DFT results

According to DFT-r2SCAN, orthorhombic Ti₂Zn₃Al₃ (Pmmm) has a volume per atom of 14.9 Å³/atom.
At the DFT-r2SCAN level, PdB2O4 (I-42d) shows a volume per atom of 9.3 Å³/atom. Experiment gives it a volume of 9.24 Å³/atom (diffraction).
At the DFT-HSE06 level, Mg2HgS3 (Fdd2) shows a volume per atom of 23.7 Å³/atom.
According to r2SCAN+rVV10, orthorhombic Zr₃CuO (Cmcm) has a volume per atom of 16.3 Å³/atom.
According to DFT-r2SCAN, monoclinic Hg₆Cd₃₀O₃₅Cl (Pm) (spin-unpolarized) has a volume per atom of 13.5 Å³/atom.
At the DFT-r2SCAN level, tetragonal Ni₄Si (I4/m) shows a volume per atom of 10.4 Å³/atom.
At the r2SCAN+rVV10 level, triclinic C₅H₄O₃N₂S₂ (P-1) shows a volume per atom of 10.7 Å³/atom. As measured, it has a volume of 11.38 Å³/atom (293 K, diffraction).
At the OFR2 level, triclinic Zr₇N₈ (P-1) shows a volume per atom of 12.5 Å³/atom.
At the DFT-PBEsol level, BaPt (P63/mmc) shows a volume per atom of 29.2 Å³/atom. In the lab, it shows a volume of 30.01 Å³/atom (293 K, diffraction).
At the DFT-HSE06 level, tetragonal TlAgGa₂Al₈S₁₆ (I-4m2) shows a volume per atom of 23.6 Å³/atom.
According to DFT-r2SCAN, Pd2SeS (P-4m2) has a volume per atom of 20.3 Å³/atom.
At the r2SCAN+rVV10 level, triclinic Ag₁₆Sn₇RuTe₈S₁₆ (P1) shows a volume per atom of 25.8 Å³/atom.
According to DFT-r2SCAN, monoclinic GeNb₂O₆ (C2/c) has a volume per atom of 12.7 Å³/atom.
According to r2SCAN+rVV10, monoclinic Cu₈Hg₃TaSi₄Te₈Se₈ (C2) has a volume per atom of 24.7 Å³/atom.
According to DFT-r2SCAN, monoclinic Sc₈Sb₄S₃ (C2/m) has a volume per atom of 23.0 Å³/atom.
At the DFT-r2SCAN level, CaZrPt2As2 (P63/mmc) shows a volume per atom of 19.8 Å³/atom.
According to r2SCAN+D4, Pt3GeC32S16F48 (P-1) has a volume per atom of 14.4 Å³/atom.
According to DFT-r2SCAN, CaFePH (P4/nmm) has a volume per atom of 14.7 Å³/atom.
At the DFT-r2SCAN level, tetragonal Th₂Au₂In (P4/mbm) shows a volume per atom of 25.7 Å³/atom.
According to r2SCAN+rVV10, cubic Pb₃₁BiSe₃₂ (Pm-3m) has a volume per atom of 29.0 Å³/atom.
According to DFT-r2SCAN, triclinic Rb₂Li₂SiO₄ (P-1) has a volume per atom of 14.2 Å³/atom.
At the r2SCAN+rVV10 level, anti-bixbyite cadmium nitride (spin-unpolarized) shows a volume per atom of 15.7 Å³/atom.
At the DFT-r2SCAN level, Ca7CdHf12O32 (Cm) shows a volume per atom of 14.0 Å³/atom.
According to DFT-r2SCAN, monoclinic CaTiGeO₅ (C2/c) has a volume per atom of 12.1 Å³/atom.